{"formula": "Al2Ga2O8Si", "sg": "C2/m", "case": "[100] axis strained uniaxially by +0.8%", "xc": "GGA-PBEsol", "longest Al–neighbour distance in the first coordination sphere [Å]": 2.004, "mean transverse strain ε_trans [%]": -0.194}
{"formula": "CoIr", "sg": "P4mm", "xc": "r²SCAN", "magnetic moment [μB per atom]": 1.11}
{"formula": "HfSnTe6Zr", "sg": "P3m1", "xc": "PBE+D3(BJ)", "calculated density [g/cc]": 7.200, "average distance from each atom to its closest neighbor [Å]": 2.904, "a-axis length [Å]": 3.958, "c-axis lattice parameter [Å]": 19.61, "average of the 3 shortest interatomic distances from the Te site [Å]": 2.904}
{"formula": "BCo3Na", "sg": "P6/mmm", "xc": "GGA-PBE", "maximum local spin moment [μB]": 1.100}
{"formula": "rutile SnO2", "sg": "P42/mnm", "xc": "r²SCAN", "B0 [GPa]": 207, "experiment": "bulk modulus = 212.3 GPa (rutile)"}
{"formula": "HfPt2CoSi4", "sg": "Pm", "xc": "PET-OMat-S (machine-learned potential)", "Hill shear modulus [GPa]": 29.79, "Young's modulus (Voigt–Reuss–Hill average) [GPa]": 83.81, "Poisson's ratio (Voigt–Reuss–Hill average)": 0.407, "polycrystalline longitudinal elastic wave velocity vl [km s⁻¹]": 4.351, "transverse wave speed cT in a polycrystalline solid [km s⁻¹]": 1.725, "Debye temperature ΘD from the average sound velocity [K]": 234.2}
{"formula": "CoPt", "sg": "Pm-3m", "xc": "AM05", "volume [Å3/atom]": 13.0, "experiment": "CoPt (P4/mmm): volume = 13.34 Å³/atom (diffraction)"}
{"formula": "La2O6PbZr", "sg": "R32", "xc": "GGA-PBEsol", "calculated density [g/cc]": 6.564, "average distance from each atom to its closest neighbor [Å]": 2.174, "a-axis length [Å]": 6.191, "c-axis lattice parameter [Å]": 15.37, "average of the 6 shortest interatomic distances from the La site [Å]": 2.398}
{"formula": "Cd3ZnS2Se2", "sg": "Pm", "case": "-1.2% biaxial strain in the (001) plane", "xc": "SevenNet-0 (machine-learned potential)", "volume [Å3/atom]": 26.1}
{"formula": "S4SnZr", "sg": "I-4", "xc": "DFT-LDA", "volume [Å3/atom]": 25.4}
{"formula": "O5Ta2", "sg": "Pmmn", "case": "using the V2O5 cell parameters", "xc": "r²SCAN", "calculated Eg (direct) [eV]": 3.239, "experiment": "unstrained O5Ta2 (Amm2): band gap = 4.0 eV (powder, diffuse reflectance)"}
{"formula": "MoO6W", "case": "sheet, biaxial strain ε∥ = +1.6%", "xc": "HSE06@PBE", "calculated Eg (direct) [eV]": 4.127}
{"formula": "AlAs5Ga2In2", "sg": "R3m", "case": "(0001) plane strained biaxially by +2%", "xc": "PET-MAD-S 1.6 (machine-learned potential)", "strain energy [meV/atom]": 7.671, "average in-plane normal stress (+ tensile, − compressive) [GPa]": 2.449}
{"formula": "Ga2GeSnTi2", "sg": "P4mm", "case": "[110] axis strained uniaxially by +0.5%", "xc": "DFT-LDA", "mean density of states in a window of roughly ±0.2 eV centred on EF [states/eV per atom]": 0.664}
{"formula": "AgAlMn2", "sg": "P4/mmm", "case": "FM ordering", "xc": "GGA-PBE", "magnetic moment [μB per atom]": 1.37}
{"formula": "Ga2AlPAs2", "sg": "P3m1", "case": "+1% biaxial strain in the (0001) plane, other dimensions held", "xc": "GGA-PBEsol", "calculated Eg (direct) [eV]": 0.597}
{"formula": "Bi2F8InTl", "sg": "Cm", "xc": "GGA-PBE", "volume [Å3/atom]": 22.4}
{"formula": "Ag2Co9Cu", "sg": "Pm", "case": "shear strain of +1.5% between the [100] and [010] directions", "xc": "EAM (force field)", "strain energy [meV/atom]": 0.499, "shear stress [GPa]": 0.864}
{"formula": "Ag2AlCu", "sg": "P4/mmm", "xc": "MACE-MPA-0 (machine-learned potential)", "C44 [GPa]": 50.19, "Poisson's ratio (Voigt–Reuss–Hill average)": 0.349, "polycrystalline longitudinal elastic wave velocity vl [km s⁻¹]": 4.221, "transverse wave speed cT in a polycrystalline solid [km s⁻¹]": 2.031, "Debye temperature ΘD from the average sound velocity [K]": 272.2}
{"formula": "Au", "sg": "I4/mmm", "xc": "GGA-PBEsol", "volume [Å3/atom]": 17.4, "experiment": "Au (Fm-3m): volume = 16.96 Å³/atom (diffraction)"}
{"formula": "PtSe8SnV2", "sg": "P3m1", "case": "(0001) plane strained biaxially by +1%", "xc": "rev-vdW-DF2", "magnetic moment [μB per atom]": 0.19}
{"formula": "Fe2CoCu", "sg": "I4/mmm", "xc": "EAM (force field)", "volume [Å3/atom]": 11.7}
{"formula": "AuIn4", "sg": "Ccce", "case": "(001) plane strained biaxially by -1.5%", "xc": "MACE-MPA-0 (machine-learned potential)", "strain energy [meV/atom]": 1.645, "average in-plane normal stress (+ tensile, − compressive) [GPa]": -0.687}
{"formula": "AlInN3Sc", "sg": "P3m1", "xc": "MACE-MPA-0 (machine-learned potential)", "remark": "without LO-TO splitting", "highest Γ-point phonon frequency [cm^-1]": 615}